Simulation summary

PBE+D3 predicts that Tl₃CuNb₂Se₁₂ in P2₁/c (remark: D3 may have made this false) has a formation energy from the elements of -0.43 eV per atom.
rVV10 gives beta-FeB in Pnma a formation energy from the elements of -0.32 eV per atom. When it is measured, the formation enthalpy is -71.2 kJ/mol, or -0.369 eV/atom (orthorhombic).
SCAN gives Zr2SnC MAX phase in P63/mmc a formation energy from the elements of -0.91 eV per atom.
OFR2 predicts that Tm₂CdS₄ thiospinel has a formation energy from the elements of -1.81 eV per atom.
BLYP gives CsYHgSe3 in Cmcm a formation energy from the elements of -1.22 eV per atom.
PBE+D3 predicts that Zr₅Sn₃ in P6₃/mcm has a formation energy from the elements of -0.62 eV per atom. In experiments on Zr5Sn3 (P63/mcm), the formation enthalpy is -569.6 kJ/mol, or -0.7379 eV/atom (direct synthesis calorimetry).
vdW-DF-cx gives MgB₄ in Pnma a formation energy from the elements of -0.14 eV per atom. In experiments on it, the formation enthalpy is -25.1 kcal/mol (298 K, high-temperature equilibrium).
DFT-LDA predicts that BiTeI in P3m1 has a formation energy from the elements of -0.33 eV per atom. Measurements on it find a formation enthalpy of -0.2853 eV/atom (298 K, EMF data of Aliev and Babanly 2008).
r²SCAN gives YTe₃ in Cmcm a formation energy from the elements of -1.06 eV per atom.
rVV10 predicts that hexagonal Pr₂O₃ has a formation energy from the elements of -3.49 eV per atom. As measured, Pr2O3 (P-3m1) has a formation enthalpy of -432.5 kcal/mol (hexagonal, 298 K).
HSEsol predicts that α-VIr in Cmmm has a formation energy from the elements of -0.74 eV per atom.
PBE0 gives Li₂ZnGe in F4̄3m a formation energy from the elements of -0.36 eV per atom.